- rock-salt AgCl, under biaxial strain of +3% in the (110) plane: RPBE average volume per atom 24.6 Å3/atom; vs experiment: unstrained AgCl (Fm-3m): volume 21.33 Å³/atom (diffraction)
- CrCuAs (space group P6̄2m, hexagonal): PBE (remark: not the ground state) calculated density 6.927 g/cm³, average nearest-neighbor distance ⟨d_NN⟩ 2.523 Å, cell length a 6.395 Å, unit-cell parameter c 3.867 Å, mean bond length between the Cu site and its 4 nearest neighbours 2.476 Å
- SnO (space group Fm-3m): r2SCAN (remark: doubtful: it includes the strain energy of another functional's geometry) heat of formation -0.82 eV per atom; vs experiment: SnO (P4/nmm): formation enthalpy -68.4 kcal/mol (single crystal, 298 K)
- ordered CdS₀.₂₅Se₀.₂₅Te₀.₅ (space group Pm, monoclinic), +2.4% equibiaxial strain in (001), other strain components zero: r2SCAN calculated bandgap 0.45 eV
- InAlO₃ (space group R32, rhombohedral), under biaxial strain of -3.6% in the (101̄0) plane: LDA average volume per atom 10.0 Å3/atom
- zinc-blende BP (space group F-43m): HSE06 calculated smallest direct gap 4.390 eV; vs experiment: BP (F-43m): smallest direct gap 4.25 eV (film, photo- and electroreflectance)
- GdZn₃ (space group Pmmm, orthorhombic): PBE (remark: not the ground state) heat of formation -0.19 eV per atom
- ordered Sn₀.₅Ge₀.₅N (space group Ima2, orthorhombic), under biaxial strain of -1.5% in the (001) plane: vdW-DF-C09 direction-averaged hole mass m_h (harmonic mean) 0.541 m₀, strain-induced change in total energy 4.708 meV per atom, ⟨σ_∥⟩ (tension positive) -3.627 GPa